Calculated properties

Calculations on ScAl2N3 (space group P3m1) with r²SCAN+SOC yield an average electron effective mass of 1.15 m_0. With GGA-PBEsol, we obtain for sphalerite zinc telluride (under uniaxial strain of +3% in the [111] direction) an average electron effective mass of 0.08 m_0. When unstrained ZnTe (F-43m) is measured, the electron mass is 0.13 m_e. Calculations on beta-cristobalite silicon dioxide (space group I-42d) (under uniaxial strain of -1% in the [001] direction) with r²SCAN yield an average electron effective mass of 0.54 m_0. In experiments on SiO2 (amorphous), the electron mass is 0.5 m_e (film, tunnelling effective mass, thermally grown thin oxide, Fowler-Nordheim tunnelling). Calculations on Cd2ZnSe3 (space group I-4m2) with LDA yield an average electron effective mass of 0.06 m_0. Calculations on TiSiC2 (space group P-4m2) with GGA-PBEsol yield an average electron effective mass of 0.50 m_0. Calculations on carobbiite (potassium fluoride) with GGA-PBE yield an average electron effective mass of 0.55 m_0. With GGA-PBE, we obtain for wurtzite zinc(II) oxide an average electron effective mass of 0.15 m_0. In the lab, it shows an electron mass of 0.28 m_e (hexagonal (C6v), single crystal). With GGA-PBE, we obtain for AlBN2 (space group P3m1) (-0.75% uniaxial strain along [1-100]) (remark: doubtful) an average electron effective mass of 0.50 m_0. With PBEsol+D3, we obtain for NaCl-type calcium selenide (2 GPa) an average electron effective mass of 0.34 m_0. Calculations on spinel magnesium thioaluminate with GGA-PBEsol yield an average electron effective mass of 0.39 m_0. With GGA-PBE, we obtain for LiAg3Cl4 (space group Pm-3m) an average electron effective mass of 0.29 m_0. With TPSS, we obtain for ZrSiC2 (space group P3m1) an average electron effective mass of 0.25 m_0. With r²SCAN+rVV10, we obtain for Sc2InN3 (space group I4/mmm) an average electron effective mass of 0.33 m_0. Calculations on marcasite-type ruthenium diphosphide with WC yield an average electron effective mass of 0.66 m_0. With LDA, we obtain for InAl2N3 (space group I-4m2) ((001)-plane biaxial strain: -4.5%) an average electron effective mass of 0.23 m_0. Calculations on zinc-blende CdTe (space group F-43m) with WC yield an average electron effective mass of 0.05 m_0. When it is measured, the electron mass is 0.093 m_e (conduction band edge).